First-principles data

hexagonal SrGaGe (space group P63/mmc, no. 194)
functional: r²SCAN
mean atomic volume: 24.9 A^3/atom

orthorhombic CsSmCdTe3 (space group Cmcm, no. 63)
functional: HSE06
remark: 4f levels left out
theoretical smallest valence-to-conduction band separation at the same k-point: 2.23 eV
theoretical electronic band gap Eg with SOC included: 1.92 eV

monoclinic MgMo2O7 (space group P21/c, no. 14), interstitial silver (Ag_i)
functional: the study of a defect (r2SCAN, against HSE06's band edges)
mid-gap defect formation energy in the most favourable chemical-potential limit: 0.19 eV
midgap interstitial formation energy E_form relative to the elemental phase: 0.19 eV

trigonal Ba3MgSi2O8 (space group P-3, no. 147)
functional: HSE06
theoretical smallest valence-to-conduction band separation at the same k-point: 6.61 eV

Mo3Zn3N (space group Fd-3m), (111) surface
functional: r²SCAN
surface energy σ: 2.07 J/m²

hexagonal MoGa2 (space group P6222, no. 180)
functional: r²SCAN
enthalpy of formation: -0.05 eV atom⁻¹

AgGaSnSe4 (space group I-4)
functional: r2SCAN+rVV10
mean atomic volume: 26.7 A^3/atom

cubic Be4TeO7 (space group F-43m, no. 216)
functional: HSE06
remark: or more
HSE06 minimum direct CB1–CB2 splitting near the CBM: 3 eV
smallest HSE06 direct gap between the first and second conduction bands near the band edge (up to 5 eV): 5.00 eV

cubic V2Ni21B6 (space group Fm-3m, no. 225), non-spin-polarized
functional: r²SCAN
enthalpy of formation: -0.27 eV atom⁻¹

B2 SmRh
functional: r²SCAN
r²SCAN ΔE_ads(H): -0.97 eV
r²SCAN ΔE_ads(S): -2.684 eV
r2SCAN-calculated ΔΔE_ads(H − S): 1.72 eV

orthorhombic RaGe2O5 (space group Cmce, no. 64)
functional: HSE06
HSE06 Fermi surface complexity factor for electrons: 1
smallest principal electron effective mass (HSE06): 0.27 m0
maximum eigenvalue of the electron effective mass tensor at the HSE06 level: 0.46 m0
HSE06 minimum direct CB1–CB2 splitting near the CBM: 0.54 eV
assured Fermi surface complexity factor for electrons from HSE06: 1
assured DOS mass md* for electrons from HSE06: 0.32 m0

trigonal KNb6S8 (space group P-3, no. 147)
functional: r²SCAN
incompressibility: 101 GPa

monoclinic LaB3O6 (space group C2/c, no. 15)
functional: HSE06
mean atomic volume: 10.6 A^3/atom
experimental value: volume = 10.53 Å³/atom (diffraction)

Sc2Co5GaB2 (space group P4/mbm), (110) surface, no spin
functional: PBEsol
work function: 4.12 eV

(0 0 1)-oriented MnP-type PdGe surface
functional: PBEsol
work function: 4.54 eV

ZrVO4 (space group P2/c)
functional: r2SCAN+U+rVV10
theoretical density: 5.52 g/cc
decomposition energy ΔEd (compound minus competing phases): 0 meV atom⁻¹

(1 1 2)-oriented tetragonal Pd3Ag surface (space group I4/mmm, no. 139)
functional: r²SCAN
surface energy σ: 1.52 J/m²

cubic YCr2Al20 (space group Fd-3m, no. 227)
functional: r²SCAN
incompressibility: 93 GPa

(1 0 0)-oriented triclinic Sm2As4O9 surface (space group P-1, no. 2)
functional: r²SCAN
remark: 4f levels left out
IP: 5.90 eV

orthorhombic GeSe (space group Cmcm, no. 63)
functional: optB86b-vdW
theoretical density: 5.52 g/cc
decomposition energy ΔEd (compound minus competing phases): 32 meV atom⁻¹
experimental value: GeSe (Pnma): density = 5.6 g/cm³

(3 1 0)-oriented monoclinic Cd2Sn2As3P surface (space group C2, no. 5)
functional: r2SCAN+rVV10
surface energy σ: 0.76 J/m²

cubic Bi2Ru2O7 (space group Fd-3m, no. 227)
functional: r²SCAN
magnetic moment: 0.00 Bohr magnetons per atom

triclinic SrLaTa2O3N3 (space group P1, no. 1)
functional: r²SCAN
theoretical density: 8.52 g/cc
decomposition energy ΔEd (compound minus competing phases): 44 meV atom⁻¹
cohesive energy per atom: 6.87 eV atom⁻¹

orthorhombic Rb3InSb2 (space group Ibam, no. 72)
functional: r2SCAN+rVV10
incompressibility: 14 GPa